First-principles data

Within MACE-MPA-0 (machine-learned potential), tetragonal Ti2ZrBa3O9 (space group P4mm, No. 99) (uniaxially strained by +3% along [100], zero transverse strain) is found to have a strain energy of 9.254 meV atom⁻¹ and a uniaxial tensile stress (negative in compression) of 6.741 GPa. Within LDA, trigonal Zr2Si3C3Sn2 (space group P3m1, No. 156) is found to have a calculated band gap E_g of 0.00 eV. orthorhombic ordered Cd0.25Zn0.75S0.5Te0.5 (space group Cmm2, No. 35) (ε_[001] = +1.5%, uniaxial) was studied in AM05, where its m_h* (harmonic average over directions) equals 0.226 m0, its strain energy equals 0.627 meV atom⁻¹ and its uniaxial tensile stress (negative in compression) equals 0.641 GPa. trigonal MoHfN2 (space group P-3m1, No. 164) was studied in PET-MAD-S 1.6 (machine-learned potential), where its lowest optical-branch frequency at the BZ center (negative for an imaginary mode) equals 140.8 cm⁻¹. HgZn5Se6 (space group Pm) was studied in r2SCAN, where its minimum first-shell coordination distance d_min of Hg equals 2.628 angstrom and its distance from mercury to the furthest atom in its first coordination sphere equals 2.635 angstrom. cubic ordered Ag2Se0.25S0.75 (space group Pm-3m, No. 221) was studied in PBE, where its calculated band gap E_g equals 0.00 eV. Within PBE, tetragonal MnZrBa2O6 (space group P4/mmm, No. 123) is found to have a volumetric mass density of 6.186 g cm⁻³, a mean distance to the closest neighbouring atom of 2.165 angstrom, a lattice parameter along the a axis of 4.142 angstrom, a c of 8.085 angstrom and a mean Zr-site bond distance (CN = 6) of 2.098 angstrom. trigonal GeBi2Sb2S7 (space group P3m1, No. 156) was studied in rVV10, where its m_h* (harmonic average over directions) equals 0.413 m0. Within r2SCAN, ilmenite-type manganese metastannate (space group R-3, No. 148) (-2.25% equibiaxial strain in (0001), other strain components zero) is found to have a mean distance to the closest neighbouring atom of 2.032 angstrom, a minimum first-shell coordination distance d_min of Mn of 2.080 angstrom and a distance from manganese to the furthest atom in its first coordination sphere of 2.274 angstrom. Within PBEsol, trigonal CuGaS2 (space group P3m1, No. 156) is found to have a lowest optical-branch frequency at the BZ center (negative for an imaginary mode) of 67.10 cm⁻¹. A free-standing 2D crystal of ordered Hf0.5Ti0.5SSe (+1.5% uniaxial strain along the shortest lattice vector, other dimensions fixed) was studied in HSE06, where its ionization potential equals 6.08 eV. Sn3S2Se (space group P-3m1) (on the lattice of Pb3S2Se) was studied in MACE-MPA-0 (machine-learned potential), where its lowest optical-branch frequency at the BZ center (negative for an imaginary mode) equals -90.11 cm⁻¹. monoclinic ordered Sc0.75Al0.25N (space group C2/m, No. 12) (-0.8% biaxial strain parallel to (001)) was studied in PET-OMat-S (machine-learned potential), where its lowest optical-branch frequency at the BZ center (negative for an imaginary mode) equals 169.9 cm⁻¹. Within PBE, tetragonal ordered AlP0.2As0.8 (space group I-4, No. 82) (-4.5% equibiaxial strain in (001), other strain components zero) is found to have a strain energy of 50.94 meV atom⁻¹ and a mean biaxial stress (tension positive) of -8.623 GPa. Measurements on unstrained NiZr2 (I4/mcm) find a volume of 18.47 Å³/atom (diffraction). tetragonal NiZr2 (space group I4/mcm, No. 140) (+2.4% biaxial strain parallel to (001)) was studied in LDA, where its average volume per atom equals 17.6 Å3/atom. Within PBEsol, PbZrO3 (space group Amm2) (+3% biaxial strain in the (001) plane) is found to have a mean biaxial stress (tension positive) of 7.297 GPa.